Q: What does PBEsol give for CuFeS2 in I-42d (remark: not the ground state; doubtful)?
A: The average volume per atom is 15.8 A^3/atom.
Measurements on it find a volume of 18.22 Å³/atom (diffraction).

Q: What does r²SCAN give for In-site Mg in LaAuZn₂In in No. 119 (1 in every 5 substituted)?
A: The energy of substitution is 0.37 eV.

Task: estimate the r²SCAN result for the neutral Ni vacancy in Y₂IrNiAl in No. 44 (30-atom cell, chemical potentials of the pure elements).
Answer: E_form 1.55 eV

Q: What does SCAN+rVV10 give for the Li₂UN₂ (101̄1) surface in No. 164 (film thickness 10.5 Å)?
A: The workfunction is 2.81 eV.

Task: estimate the SevenNet-l3i5 (machine-learned potential) result for the neutral Se vacancy (next to 3 In) in a sheet of InSe₂ (24-atom supercell, In-rich conditions).
Answer: E_form 0.32 eV

Task: estimate the r²SCAN+SOC result for Ag₄CuIn in No. 156.
Answer: D(E) averaged from about 0.4 eV below to about 0.4 eV above E_F 0.268 states/eV per atom

Task: estimate the LDA result for the neutral Zn vacancy (site 2 of 3) in CaMg₂Zn₉ in No. 12 (periodic cell with 36 atoms).
Answer: D(E) averaged from about 0.4 eV below to about 0.4 eV above E_F 0.288 states/eV per atom

Q: What does SG4 give for the (110) surface of Ta3NbMo2 in P4/mmm (9.1 Å film)?
A: The workfunction is 4.55 eV.